DFT results

* InP: PBEsol volume 25.3 Å³ per atom [experimental value: volume 25.03 Å³/atom (diffraction)]
* SnCl₂, nanosheet: HSE03 calculated band gap 2.99 eV
* L10 PtNi (P4/mmm, #123): AM05 density of states within about 0.2 eV of the Fermi level 1.952 states/eV per atom
* Co₃Pd (P-3m1, #164), under uniaxial strain of -1.5% in the [0001] direction: PET-OMat-S (machine-learned potential) volume 12.1 Å³ per atom
* cubic CdSe (F-43m, #216), +1% (001) biaxial strain: MACE-MPA-0 (machine-learned potential) energy relative to the unstrained cell 0.606 meV/atom, mean in-plane stress, positive in tension 0.321 GPa
* CsPbI₂Br (Pmmm, #47), input structure in space group P21/m: HSE06@PBE calculated band gap 2.81 eV
* zinc blende FeN, +2.4% (001) biaxial strain: PET-MAD-S 1.6 (machine-learned potential) lowest optical phonon at the zone centre (negative if imaginary) 643.2 cm⁻¹
* YScAlN₃ (Imm2, #44): PBEsol0 calculated smallest direct gap 2.920 eV
* MoSSe (P6₃mc, #186), +0.75% (0001) biaxial strain: PET-MAD-S 1.6+D3(BJ) (machine-learned potential) volume 19.3 Å³ per atom
* Sb2CoFeO6 (R3): PBE calculated band gap 0.30 eV
* In₂Ga₂P₃Sb (Amm2, #38), under uniaxial strain of -0.8% in the [100] direction: PBE lattice constant a 4.149 Å, lattice constant b 8.322 Å, lattice constant c 11.95 Å, density 4.698 g/cm³, mean distance to the nearest neighbour 2.492 Å, shortest distance from P to its first shell of neighbours 2.407 Å
* WMoS3Se (P3m1), +3% uniaxial strain along [1-100], other dimensions held: GFN1-xTB (tight binding) calculated smallest direct gap 0.712 eV
* PbRuO₃ (Pm-3m, #221): PBEsol net magnetic moment 0.27 μB per atom
* hexagonal ZnS: PBE hole mass (harmonic mean over directions) 0.441 m_e [experimental value: hole mass 0.49 m_e (in the basal plane, top)]
* Cs₂BaSnBr₅Cl (Amm2, #38): PBE (remark: doubtful: it includes the strain energy of another functional's geometry) formation energy -1.73 eV per atom
* NbAs (I4₁md, #109), -1.2% (001) biaxial strain: PBE (remark: without LO-TO splitting) highest zone-center phonon frequency 268 cm⁻¹ [experimental value: unstrained NbAs (body-centred tetragonal, non-centrosymmetric (C4v), I41md): highest zone-centre phonon 275 cm⁻¹ (single crystal, 300 K, Raman spectroscopy)]
* GaAlAsBi (I212121): HSE06 calculated smallest direct gap 0.546 eV
* Al₂SnO₅ (Pnma, #62): PBEsol density 4.461 g/cm³, mean distance to the nearest neighbour 1.811 Å, lattice constant a 7.884 Å, lattice constant b 6.211 Å, lattice constant c 7.683 Å, mean distance from the Al site to its first shell of neighbours 1.867 Å
* Ni (Fm-3m): WC density of states at the Fermi level 1.662 states/eV per atom, mean Fermi velocity 2.955 10⁵ m/s, spin polarisation near the Fermi level -79.98 %, shear modulus (Hill average) 91.17 GPa, Young's modulus (Hill average) 239.2 GPa, elastic constant C11 281.0 GPa [experimental value: shear modulus 79.3 GPa (cold drawn), Young's modulus 210 GPa (fcc), C11 246.5 GPa (single crystal, 293 K, adiabatic)]
* SnSiSSe₃, nanosheet, -1.2% in-plane biaxial strain: HSE06 calculated smallest direct gap 1.436 eV
* ordered Sn₀.₂₅Si₀.₇₅ (R3m, #160), under uniaxial strain of +3% in the [0001] direction: SCAN calculated band gap 0.16 eV
* CuAu-ordered GaAlN2 (P-4m2): MACE-MPA-0+D3(BJ) (machine-learned potential) volume 10.9 Å³ per atom
* GaAlB₂N₄ (P3m1, #156): rev-vdW-DF2 formation energy -0.40 eV per atom
* FeCoP (Amm2, #38): PBE net magnetic moment 0.70 μB per atom